{"formula": "In2GaPSb2", "sg": "P3m1", "xc": "LDA (VWN)", "calculated bandgap [eV]": 0.0}
{"formula": "intermetallic Ba₄ZnCdSn₂", "sg": "R3̄m", "xc": "r²SCAN", "average volume per atom [A^3/atom]": 37}
{"formula": "intermetallic FePt₂Ni", "sg": "P4/mmm", "xc": "LDA", "remark": "not the ground state", "density of states within about 0.2 eV of the Fermi energy [states/eV per atom]": 1.052, "average electron speed at the Fermi level [10⁵ m/s]": 3.037, "spin polarization near the Fermi level [%]": -50.66, "modulus of rigidity (Hill average) [GPa]": 109.6, "VRH Young's modulus [GPa]": 288.7, "single-crystal elastic constant C11 [GPa]": 377.2}
{"formula": "hafnium tungsten molybdenum nitride (HfW₂MoN₄)", "sg": "P3̄m1", "xc": "MACE-MPA-0 (machine-learned potential)", "E_form [eV atom⁻¹]": -0.5}
{"formula": "scandium aluminum nitride (ScAlN₂)", "sg": "R3̄m", "case": "+2% biaxial strain in the (11-20) plane", "xc": "HSE06", "calculated Eg^dir [eV]": 3.795}
{"formula": "zirconium tin sulfide (ZrSnS₄)", "case": "nanosheet, +3% uniaxial strain in its plane, at right angles to a shortest lattice vector, other dimensions held", "xc": "PBEsol", "ionization energy [eV]": 6.5}
{"formula": "cesium tin chloride (Cs₂SnCl₆)", "sg": "I4/mmm", "xc": "PBE", "density [g/cm3]": 3.205, "⟨dNN⟩ [Å]": 2.772, "unit cell dimension a [Å]": 7.594, "c-axis length [Å]": 10.73, "average Cs-site bond length (8 nearest neighbors) [Å]": 3.801}
{"formula": "CuGeH₁₂N₂O₆", "sg": "P1̄", "xc": "vdW-DF-C09", "remark": "doubtful: it includes the strain energy of another functional's geometry", "E_form [eV atom⁻¹]": -1.0}
{"formula": "face-centered cubic Au", "xc": "EAM (force field)", "average volume per atom [A^3/atom]": 17, "lab value": "volume 16.88 Å³/atom (293 K, diffraction)"}
{"formula": "alpha-CTa₂", "case": "-1.2% biaxial strain in the (0001) plane", "xc": "LDA", "DOS at EF [states/eV per atom]": 0.232, "E_strain [meV per atom]": 7.790, "mean in-plane stress σ∥ (positive = tensile) [GPa]": -7.741}
{"formula": "intermetallic Fe₂Pt", "sg": "R32", "xc": "vdW-DF", "density of states within about 0.2 eV of the Fermi energy [states/eV per atom]": 1.093, "spin polarization near the Fermi level [%]": -68.64, "max. atomic spin moment ms [μ_B]": 2.805}
{"formula": "Al₂CdSe₂Te₂", "sg": "C2", "case": "+1.5% biaxial strain in the (001) plane", "xc": "HSE06@PBE", "calculated Eg^dir [eV]": 2.288}
{"formula": "LaPt2GeSn", "sg": "Pmm2", "case": "+1.5% uniaxial strain along [001]", "xc": "PBEsol", "longest Ge bond length in the first coordination shell [Å]": 2.615}
{"formula": "K6Co2O5", "sg": "P42/mnm", "xc": "PBE+U", "E_form [eV atom⁻¹]": -1.4}
{"formula": "B₅CMg₃", "sg": "Amm2", "case": "-1.2% biaxial strain in the (010) plane", "xc": "PBE", "unit cell dimension a [Å]": 3.473, "lattice parameter b [Å]": 3.015, "c-axis length [Å]": 15.50, "density [g/cm3]": 2.844, "⟨dNN⟩ [Å]": 1.948, "shortest B–neighbor distance in the first coordination shell [Å]": 1.643}
{"formula": "iron zirconium silicide (Fe₂ZrSi₂)", "sg": "I4/mmm", "case": "+2.4% biaxial strain in the (001) plane", "xc": "PBEsol", "average volume per atom [A^3/atom]": 14}